Computed values

Task: estimate the PBE result for a sheet of Ti4S4TeSe3 (remark: doubtful).
Answer: IP 5.62 eV

Task: estimate the PBE result for Sn substituting for Al in chalcopyrite AgAlSe2 (space group I-42d) (1 in 8).
Answer: theoretical largest spacing between adjacent energy levels near the Fermi level 0.513 eV and theoretical energy gap between occupied and unoccupied states 0.000 eV
Experimentally, undoped AgAlSe2 (I-42d) has a band gap of 2.55 eV.

Task: estimate the r2SCAN result for a Ta atom occupying a Zr lattice site (Ta_Zr) in TiZrSi₄ (space group F222, No. 22) (sublattice concentration 1/6).
Answer: DOS within ~0.4 eV of EF 0.318 states/eV per atom

Task: estimate the r2SCAN result for Hf2ZrGa (space group Pmm2).
Answer: mean atomic volume 20.5 Å³ per atom

Task: estimate the LDA result for SnSiGe₂ (space group P4̄m2, No. 115).
Answer: modulus of rigidity (Hill average) 47.17 GPa, E_VRH 115.2 GPa, ν_VRH 0.221, isotropic aggregate VP 5.072 km s⁻¹, transverse sound velocity vt of the polycrystalline aggregate 3.035 km s⁻¹ and elastic-constant Debye temperature TD 348.2 K

Q: What does SevenNet-0 (machine-learned potential) give for ZrHfSr₂O₆ (space group R3m, No. 160)?
A: The mean atomic volume is 14.5 Å³ per atom.

Task: estimate the HSE06@PBE result for the (100) surface of anhydrite (CaSO4) (space group Cmcm) (3.5 Å film).
Answer: theoretical minimum direct band gap 6.827 eV

Q: What does PET-MAD-S 1.6+D3(BJ) (machine-learned potential) give for NbAg₃S₄ (space group P4̄3m, No. 215)?
A: The modulus of rigidity (Hill average) is 13.49 GPa, the E_VRH is 33.96 GPa, the single-crystal elastic constant C11 is 55.58 GPa, the single-crystal elastic constant C12 is 7.37 GPa, the single-crystal elastic constant C44 is 8.96 GPa and the max. Γ phonon freq. (computed cell) is 385.7 1/cm.

Q: What does r2SCAN give for hcp ruthenium?
A: The DOS within ~0.2 eV of EF is 0.736 states/eV per atom and the average electron speed at the Fermi level is 7.285 10⁵ m/s.

Task: estimate the RPBE result for a (100) slab of GeSiO₄ (space group P2₁, No. 4) (8.8 Å slab) (remark: doubtful: it includes the strain energy of another functional's geometry).
Answer: E_surf 1.14 J/m^2

Q: What does RPBE give for a (110) slab of cubic gallium phosphide (11.5 Å slab) (remark: doubtful: it includes the strain energy of another functional's geometry)?
A: The E_surf is 0.66 J/m^2.
Experiment gives it a surface energy of 0.94 J/m² ((110) face, fracture energy, fracture experiments).

Q: What does PBEsol give for Zn₂HgS₂Se (space group Imm2, No. 44) (remark: without LO-TO splitting)?
A: The maximum zone-center phonon frequency (no LO-TO splitting) is 314 1/cm.

Task: estimate the PBE result for As substituting for S in wurtzite CdS (space group P63mc) (under -0.8% of biaxial strain in the (0001) plane, 5.56% As).
Answer: unit-cell parameter a 4.167 Å, length of lattice vector c 6.937 Å, average nearest-neighbor distance at the 4-coordinate dopant site 2.621 Å and relative change in volume per atom 0.788 %

Q: What does PBEsol give for a neutral As vacancy (V_As) in Ga₃InP₃As (space group P3m1, No. 156) (32 atoms per supercell)?
A: The average displacement of first-nearest-neighbor atoms away from the defect site is -0.134 Å and the largest host-atom relaxation distance is 0.223 Å.

Q: What does optB88-vdW give for a neutral Si vacancy (V_Si) (site 1 of 8) in Si₄C (space group Cm, No. 8) (30 atoms per supercell)?
A: The DOS within ~0.4 eV of EF is 0.182 states/eV per atom.

Q: What does PBEsol give for a (100) slab of CuW (space group P4/nmm, No. 129) (7.9 Å slab)?
A: The DOS within ~0.2 eV of EF is 0.869 states/eV per atom.

Q: What does PBE give for a (010) slab of β-NaFeO2-type zinc germanium nitride (13.0 Å slab)?
A: The average nearest-neighbour interatomic distance is 1.891 Å, the film thickness measured between the outermost atomic centers is 11.74 Å and the smallest interatomic separation is 1.774 Å.

Task: estimate the LDA result for Mg2CdZnO4 (space group P3m1) (remark: doubtful).
Answer: static dielectric constant 7.7

Task: estimate the PBEsol result for a (112̄0) slab of Al₃Co (space group R3̄m, No. 166) (8.4 Å slab).
Answer: work function Φ 4.14 eV

Task: estimate the SCAN result for a K atom occupying a Na lattice site (K_Na) in sodium tetraiodoaluminate (space group Pnma, No. 62) (sublattice concentration 1/4).
Answer: theoretical largest spacing between adjacent energy levels near the Fermi level 4.054 eV and theoretical energy gap between occupied and unoccupied states 4.054 eV

Q: What does rev-vdW-DF2 give for a Zn atom occupying a Li lattice site (Zn_Li) in CuAu-type BiLi (x_Zn = 25%)?
A: The DOS within ~0.4 eV of EF is 0.373 states/eV per atom.

Q: What does PBEsol give for the (100) surface of TeSe5 (space group C2) (5.3 Å film)?
A: The E_surf is 0.27 J/m^2.

Task: estimate the PBEsol result for a neutral Pt-on-Zn antisite in Pt2AgZn (space group Pmmm) (under +1% of biaxial strain in the (100) plane ({100} on the underlying tetragonal axes), 32-atom cell, from the pure elements).
Answer: defect formation energy 1.09 eV

Task: estimate the vdW-DF-cx result for FeCo2 (space group Cmcm).
Answer: total magnetic moment per atom 1.73 μB/atom